{"formula": "In2Te3", "sg": "P21/m", "case": "on the lattice of Sc2Te3", "xc": "vdW-DF", "calculated band gap [eV]": 0.00, "experiment": "unstrained In2Te3 (F-43m): band gap = 1.04 eV (298 K, indirect)"}
{"formula": "TaNbMoRh", "sg": "#99", "xc": "PBEsol", "volume [Å³ per atom]": 16.0}
{"formula": "KZn4P3", "sg": "#166", "xc": "HSE12s", "volume [Å³ per atom]": 20.4, "experiment": "volume = 20.19 Å³/atom (200 K, diffraction)"}
{"formula": "NbV2B6", "sg": "#191", "xc": "PBEsol+DMFT", "largest lasting moment of a d shell in the paramagnet [μB]": 0.233, "largest instantaneous moment of a d shell [μB]": 1.796, "mass enhancement of the quasiparticles": 1.215}